DFT results

[HSE06+D3(BJ)] ordered Si₀.₂₅Ge₀.₇₅S (Cm) (remark: doubtful): calculated E_g = 0.6 eV
[r2SCAN+D3(BJ)-ATM] Al₂GaIn₃N₆ (P3m1), under biaxial strain of -2.4% in the (0001) plane: calculated E_g = 0.7 eV
[RS-DDH] wurtzite AlAs (P63mc), +2.4% uniaxial strain along [0001]: calculated E_g = 2.1 eV [expt.: unstrained AlAs (F-43m): band gap = 2.16 eV (298 K)]
[HSE06] Na4OBrI (I4mm): calculated E_g = 3.5 eV
[r2SCANh] MgCdSn2As4 (I-4): calculated E_g = 0.9 eV
[PBEsol+DMFT] GaRhRuTa (F4̄3m): calculated E_g = 0.0 eV
[HSE06] AlZn₂Ti₃ (P4/mmm): calculated E_g = 0.0 eV
[r²SCAN] Ga₄N₂PAs (P3m1): calculated E_g = 0.0 eV
[HSE06] ordered In₀.₂₅Ga₀.₇₅P₀.₇₅Sb₀.₂₅ (R3m), under biaxial strain of +0.5% in the (0001) plane: calculated E_g = 0.4 eV
[HSE12s] A15 Nb3Si (Pm-3n): calculated E_g = 0.0 eV [expt.: band gap = 0 eV (a metal, no gap)]
[HSE06] SnLa₄Se₃ (I4/mmm), +1.6% uniaxial deformation along [100], cell otherwise fixed: calculated E_g = 0.0 eV
[r²SCAN] Ga₂RhIn₃ (Immm), using the Mg₃RhGa₂ cell parameters: calculated E_g = 0.0 eV
[HSEsol] Pd₅Mg (P6̄2m), using the RuPd₅ cell parameters: calculated E_g = 0.0 eV
[BEEF-vdW] MoTi (Amm2): calculated E_g = 0.0 eV
[B1WC] Sn₂ZrS₄Se₂ (P3m1), at a pressure of 3 GPa: calculated E_g = 1.3 eV
[vdW-DF3-opt1] Ti3S3SeTe2 (P31m): calculated E_g = 0.0 eV
[HSE06] HgTl2ClF (I-4m2): calculated E_g = 2.4 eV
[HSE06] ordered EuFe₂As₀.₅P₁.₅ (Amm2), using the Eu₂Pd₄AsP₃ cell parameters: calculated E_g = 0.0 eV
[HSE06+D3] COSe (R3m), using the COS cell parameters: calculated E_g = 5.1 eV
[HSE06] ZnS (P6₃mc), under biaxial strain of +3% in the (0001) plane: calculated E_g = 3.0 eV [expt.: unstrained ZnS (sphalerite, F-43m): band gap = 3.6 eV (at Γ)]
[r2SCAN+D4] θ-Al₂O₃ (C2/m), under biaxial strain of -1% in the (001) plane: calculated E_g = 5.7 eV [expt.: unstrained Al2O3 (θ, C2/m): band gap = 7.4 eV]
[M11] ordered Ga₀.₂₅Al₀.₇₅As₀.₅P₀.₂₅Sb₀.₂₅ (Pm): calculated E_g = 5.0 eV
[HSE03] Cu3S2 (R32), on the lattice of Pd3S2: calculated E_g = 0.0 eV
[HSE06] Ag₂PbSe₂ (I4/mmm): calculated E_g = 0.8 eV
[HSE06] LaSr₂NaSe₄ (P2/m): calculated E_g = 2.3 eV
[SOGGA] Sn₂Ti₃S₅Se₅ (P3m1), using the Hf₃Sn₂S₅Se₅ cell parameters: calculated E_g = 0.0 eV
[r²SCAN] o-HfO₂ (Pca2₁), under biaxial strain of -1% in the (001) plane: calculated E_g = 5.0 eV [expt.: unstrained HfO2 (phase not stated): band gap = 6.07 eV]
[HSE06] NbAl (Cmcm): calculated E_g = 0.0 eV
[rSCAN] SnHfScN (P6̄m2): calculated E_g = 0.0 eV
[SCAN+rVV10] CdPb₂S₃ (Immm): calculated E_g = 0.8 eV
[HISS] Pd4Ag3Au (R-3m): calculated E_g = 0.0 eV
[HSE12s] AlTlCu₂S₄ (I4̄2m): calculated E_g = 1.2 eV